When InAlPAs [Pmm2] (on the lattice of InGaPAs) is calculated with DFT (PBE), the incompressibility is 61 GPa.

When V3MoO8 [No. 8] (at 9 GPa) is calculated with SevenNet-0 (machine-learned potential), the V/N is 11.8 Å³/atom.

We ran DFT (PBE) on Bi2Cu3Ag3 [No. 25] (+3% biaxial strain in the (001) plane) and found that its average DOS within approximately ±0.2 eV of the Fermi level is 0.383 states/eV per atom, its strain-induced change in total energy is 3.427 meV atom⁻¹ and its average in-plane stress (σ_xx + σ_yy)/2 (tensile > 0) is 1.279 GPa.

When ordered Cd0.5Hg0.5Se [No. 156] (+1% biaxial strain in the (0001) plane) is calculated with r2SCAN meta-GGA, the lattice parameter a is 4.406 angstrom, the c is 7.053 angstrom, the density ρ is 6.594 g/cm³, the average nearest-neighbor distance is 2.677 angstrom, the minimum first-shell coordination distance d_min of Se is 2.671 angstrom and the maximum distance from Se to its first-shell neighbors is 2.694 angstrom.

When rock-salt CaSe [Fm-3m] (+0.75% uniaxial strain along [110]) is calculated with DFT (PBE), the directionally averaged hole effective mass (harmonic mean) is 0.407 m₀, the strain-induced change in total energy is 0.239 meV atom⁻¹ and the σ_uniaxial (tensile > 0) is 0.541 GPa.

We ran HSE06@PBE on SiO2 [C2/c] (+1.6% uniaxial strain along [001]) and found that its theoretical minimum direct band gap is 7.442 eV. In experiments on unstrained SiO2 (P42/mnm), the optical gap is 8.75 eV (single crystal, 290 K, optical absorption threshold).

We ran DFT (PBEsol) on Ti2N2O [No. 139] and found that its theoretical minimum direct band gap is 0.939 eV.

When Bi2Cu4Na [No. 166] is calculated with DFT (PBEsol), the average DOS within approximately ±0.2 eV of the Fermi level is 0.350 states/eV per atom.